{"compound": "trigonal CaMg2Sb2", "space_group": "P-3m1", "system": "biaxially strained by +3% in the (0001) plane", "method": "PBEsol", "lowest optical phonon at the zone centre (negative if imaginary) [cm⁻¹]": 73.36, "mean lattice thermal conductivity at 300 K [W/(m K)]": 3.913, "lattice thermal conductivity across the c axis at 300 K [W/(m K)]": 4.003, "lattice thermal conductivity along the c axis at 300 K [W/(m K)]": 3.733, "mean lattice thermal conductivity at 300 K with a single isotope of each element [W/(m K)]": 3.955, "experiment": "unstrained CaMg2Sb2 (P-3m1): thermal conductivity 4.55 W/(m K) (polycrystal, 295 K, laser flash)"}
{"compound": "hexagonal InBiO2", "space_group": "P6_3/mmc", "system": "biaxially strained by -3.6% in the (11-20) plane", "method": "BEEF-vdW", "volume [Å³ per atom]": 17.0}
{"compound": "orthorhombic RhAsTe", "space_group": "Pca2_1", "method": "PET-MAD-S 1.6 (machine-learned potential)", "bulk modulus [GPa]": 122}
{"compound": "trigonal Na6OSe2", "space_group": "P-3m1", "system": "in the Na6OTe2 lattice", "method": "DSH", "computed smallest direct gap [eV]": 3.037}
{"compound": "orthorhombic MgZnO2", "space_group": "Cmmm", "system": "biaxially strained by +0.75% in the (001) plane", "method": "PBEsol", "energy relative to the unstrained cell [meV/atom]": 0.464, "mean in-plane stress, positive in tension [GPa]": 0.986}
{"compound": "monoclinic NaY2AgSe4", "space_group": "P2/m", "system": "at 3 gigapascals", "method": "LDA", "computed smallest direct gap [eV]": 1.765}
{"compound": "monoclinic BaCaCu2AsP", "space_group": "C2/m", "method": "PBEsol", "formation energy [eV per atom]": -0.82}
{"compound": "rhombohedral SrCaBr2", "space_group": "R-3m", "system": "-1.5% uniaxial strain parallel to [1-100]", "method": "PET-OMat-S (machine-learned potential)", "remark": "without LO-TO splitting", "highest zone-center phonon frequency [cm⁻¹]": 156}
{"compound": "cubic Ba2AsTaO6", "space_group": "Fm-3m", "method": "HSE06", "computed band gap [eV]": 3.32}
{"compound": "ZnO", "space_group": "P63mc", "system": "+0.5% biaxial strain in the (11-20) plane", "method": "HSE06", "lattice constant a [Å]": 3.243, "lattice constant c [Å]": 26.47, "density [g/cm³]": 5.635, "mean distance to the nearest neighbour [Å]": 1.981, "shortest distance from Zn to its first shell of neighbours [Å]": 1.980, "longest distance from Zn to its first shell of neighbours [Å]": 1.985, "experiment": "unstrained ZnO (hexagonal, P63mc): density 5.66 g/cm³"}
{"compound": "cubic KNaCaSn", "space_group": "F-43m", "method": "AM05", "hole mass (harmonic mean over directions) [m_e]": 0.267}
{"compound": "rhombohedral CaYB2O6", "space_group": "R-3", "method": "HSE06", "bulk modulus [GPa]": 99}
{"compound": "trigonal Sc2YAl3N6", "space_group": "P3m1", "method": "PBEsol", "volume [Å³ per atom]": 10.2}
{"compound": "tetragonal FeCuAl", "space_group": "P4/nmm", "method": "HSE06", "lowest optical phonon at the zone centre (negative if imaginary) [cm⁻¹]": 125.2}
{"compound": "orthorhombic RhPt2Zn", "space_group": "Cmmm", "method": "PBEsol", "formation energy [eV per atom]": -0.30}
{"compound": "trigonal Zr3NbGa2N2", "space_group": "P3m1", "method": "AM05", "computed band gap [eV]": 0.00}
{"compound": "trigonal lithium aluminum telluride (LiAlTe2)", "space_group": "P-3m1", "method": "AM05", "formation energy [eV per atom]": -0.61}
{"compound": "monoclinic Cu10SnGe", "space_group": "C2/m", "system": "at 3 gigapascals", "method": "BLYP", "density of states within about 0.4 eV of the Fermi level [states/eV per atom]": 0.277}
{"compound": "tetragonal Sc2Al3", "space_group": "P4/m", "method": "LDA", "density of states within about 0.2 eV of the Fermi level [states/eV per atom]": 0.667}
{"compound": "tetragonal NaAlHfO4", "space_group": "I-4", "system": "in the NaAlVO4 lattice", "method": "PBEsol", "lowest optical phonon at the zone centre (negative if imaginary) [cm⁻¹]": 154.4}
{"compound": "trigonal Mg2HgZn5Se8", "space_group": "P3m1", "system": "+3% uniaxial strain parallel to [11-20]", "method": "HSE06", "mean transverse strain [%]": -0.927}
{"compound": "triclinic Ba4BiSb3O10", "space_group": "P1", "method": "r2SCAN", "volume [Å³ per atom]": 18.4}
{"compound": "LiCa3Ru2Ga6", "space_group": "R3m", "method": "r2SCAN", "formation energy [eV per atom]": -0.43}
{"compound": "Ga4AlP4As", "space_group": "Imm2", "method": "PBEsol+SOC", "volume [Å³ per atom]": 20.7}